{"compound": "ordered Cs₀.₅Li₀.₅Cl", "space_group": "P4/nmm, No. 129", "method": "r2SCAN+rVV10, Reuss's bound at 300 K", "Reuss bulk modulus KR at room temperature (r2SCAN) [GPa]": 18.3}
{"compound": "Br₅In₄Rb", "space_group": "P4/mmm, No. 123", "method": "r2SCAN+rVV10", "net magnetization [Bohr magnetons per atom]": 0.00}
{"compound": "hexagonal GaTe", "space_group": "P6₃/mmc, No. 194", "method": "HSE", "theoretical E_gap [eV]": 0.92, "lab value": "GaTe (P63/mmc): smallest direct gap = 1.45 eV (film, optical transmission)"}
{"compound": "ordered K₁.₅Na₀.₅AuP", "space_group": "P2₁/m, No. 11", "method": "r2SCAN+rVV10", "volumetric mass density [g/cm^3]": 4.81, "formation energy with respect to competing phases [meV atom⁻¹]": 17, "E_coh per atom [eV atom⁻¹]": 2.88}
{"compound": "AcLaO₂Te", "space_group": "Cmcm, No. 63", "method": "r²SCAN", "ion-clamped dielectric constant (r²SCAN)": 5.85}
{"compound": "Cu₂HfZn", "space_group": "Fm3̄m, No. 225", "method": "r²SCAN", "intrinsic resistivity at 300 K [uOhm cm]": 17.1}
{"compound": "KTaTe₂", "space_group": "R3m, No. 160", "system": "element: Te", "method": "a learned potential, harmonic, on a structure that the potential relaxed and DFT didn't", "minimum optical mode frequency at Γ from a machine-learning force field (MLFF, imaginary modes negative) [cm^-1]": 100, "highest Γ-point phonon frequency without LO-TO splitting (machine-learning potential) [cm^-1]": 223, "lowest cell-doubling zone-boundary phonon frequency (MLIP, imaginary modes shown as negative) [cm^-1]": 29, "largest imaginary phonon frequency from a machine-learning potential (given as negative, 0 if none) [cm^-1]": 0, "MLIP maximum phonon frequency [cm^-1]": 223, "mean phonon frequency ⟨ω⟩ (MLIP) [cm^-1]": 133}
{"compound": "dolomite-type B₂O₆SnSr", "space_group": "R3̄, No. 148", "method": "r2SCAN+rVV10", "volume per atom [Å³ per atom]": 11.8, "lab value": "volume = 11.82 Å³/atom (diffraction)"}
{"compound": "Y2Br3Cl3", "space_group": "R3", "method": "r2SCAN+rVV10", "net magnetization [Bohr magnetons per atom]": 0.00}
{"compound": "H₃Li₂Pt₂", "space_group": "Pmmm, No. 47", "method": "r²SCAN", "intrinsic resistivity at 300 K [uOhm cm]": 3.5}
{"compound": "ordered InSe₀.₅S₀.₅", "space_group": "C2/c, No. 15", "method": "HSE", "theoretical E_gap [eV]": 0.83}
{"compound": "Cs₃H₅Mg", "space_group": "I4/mcm, No. 140", "method": "HSE", "theoretical lowest direct bandgap [eV]": 3.47}
{"compound": "AsLiSb₂", "space_group": "P4/mmm, No. 123", "method": "r2SCAN+rVV10, from the optical spectrum", "Drude plasma energy ħω_p [eV]": 9.19}
{"compound": "Cl₂Zn", "space_group": "R3, No. 146", "method": "r2SCAN+rVV10", "maximum thickness-mode coupling k_t² for longitudinal bulk acoustic waves [%]": 2.2, "maximum longitudinal piezoelectric coefficient d33 [pC/N]": 7.1, "largest e33 over all crystal orientations [C m⁻²]": 0.15, "piezoelectric voltage coefficient g33 along the direction of its maximum [mV m/N]": 173.9, "dh [pC/N]": 0.9, "maximum shear piezoelectric coefficient [pC/N]": 12.6}
{"compound": "Br₄SbZn", "space_group": "P4̄2c, No. 112", "method": "r2SCAN+rVV10, for the best-conducting or the mean polarisation", "lowest plasmon energy for the most conductive or the average polarisation [eV]": 2.01}
{"compound": "HfRaS₂Se", "space_group": "I4/mcm, No. 140", "method": "r2SCAN+rVV10", "remark": "without LO-TO splitting", "top zone-centre optical mode [cm^-1]": 407}
{"compound": "Li₃PS₄", "space_group": "R3m, No. 160", "method": "DD-RSH-CAM", "theoretical DD-RSH-CAM minimum direct gap minus fundamental gap [eV]": 0.00}
{"compound": "ITe₄ThY", "space_group": "Amm2, No. 38", "method": "r2SCAN+rVV10", "formation energy from the elements [eV atom⁻¹]": -1.28}
{"compound": "AuLi₂Sb", "space_group": "F4̄3m, No. 216", "method": "r2SCAN+rVV10", "formation energy from the elements [eV atom⁻¹]": -0.56}
{"compound": "half-Heusler NbRuSb", "system": "temperature: 300", "method": "Boltzmann equation in PET-OMAD (on a structure that the potential relaxed and DFT didn't)", "mean free path above which phonons carry half of the heat at room temperature (Boltzmann transport, machine-learned potential) [nm]": 54.6}
{"compound": "TeZr₃", "space_group": "I4̄, No. 82", "method": "GGA-PBEsol", "formation energy from the elements [eV atom⁻¹]": -0.57}
{"compound": "rhombohedral Al₄C₃", "space_group": "R3̄m, No. 166", "method": "r²SCAN", "volume per atom [Å³ per atom]": 11.4, "lab value": "volume = 11.42 Å³/atom (diffraction)"}
{"compound": "O₂Tl₃Y₂", "space_group": "P4/mmm, No. 123", "method": "r2SCAN+rVV10", "formation energy from the elements [eV atom⁻¹]": -1.94}
{"compound": "La₂N₂Ni", "space_group": "I4/mmm, No. 139", "system": "element: Ni", "method": "r2SCAN, with a core hole", "average Ni 2p3/2 binding energy (core-hole method) [eV]": 852.23, "ΔEB of Ni 2p3/2 (max − min over sites) [eV]": 0.00}
{"compound": "Rb3Zn2As3", "space_group": "Amm2", "method": "r²SCAN", "formation energy from the elements [eV atom⁻¹]": -0.35}
{"compound": "zircon-type AsLuO₄", "method": "r2SCAN+rVV10", "net magnetization [Bohr magnetons per atom]": 0.00}
{"compound": "gamma-AlHO₂", "space_group": "Cmc2₁, No. 36", "method": "r2SCAN+rVV10", "volumetric mass density [g/cm^3]": 3.15, "formation energy with respect to competing phases [meV atom⁻¹]": 14, "E_coh per atom [eV atom⁻¹]": 5.48, "lab value": "AlHO2 (diaspore, Pnma): density = 3.4 g/cm³ (specific gravity)"}
{"compound": "O₄TiZn₂", "space_group": "Imma, No. 74", "method": "a calculation of effective masses (r2SCAN on HSE06's structure, without spin-orbit coupling)", "average effective mass of holes with the r²SCAN functional [m0]": 1.57, "electron effective mass for density of states calculations [m0]": 1.04, "lightest principal electron mass [m0]": 0.81, "effective electron mass mn* in the direction of largest mass [m0]": 1.70, "vertical energy gap from the conduction band edge to the next band up [eV]": 0.79, "density of states effective mass of holes mdh [m0]": 1.77}
{"compound": "defect chalcopyrite Al₂HgSe₄", "space_group": "I4̄, No. 82", "method": "r2SCAN+rVV10", "formation energy from the elements [eV atom⁻¹]": -0.81}
{"compound": "K2TlAs5S9", "space_group": "P1", "method": "r2SCAN+rVV10", "formation energy from the elements [eV atom⁻¹]": -0.46}
{"compound": "IrRhS₃", "space_group": "R3̄, No. 148", "system": "temperature: 300", "method": "r²SCAN", "4ph scattering rate Γ_4ph normalised by the total rate for heat-carrying modes at room temperature (BTE with r2SCAN force constants) [%]": 2, "thermal-conductivity-weighted median phonon mean free path at room temperature from r2SCAN BTE calculations [nm]": 148.2}
{"compound": "Ca₂Sb₂TeYb₂", "space_group": "P2₁2₁2₁, No. 19", "system": "temperature: 300", "method": "r2SCAN+rVV10", "phonon thermal conductivity along the c axis at room temperature from r2SCAN Boltzmann transport calculations [W m-1 K-1]": 1.30}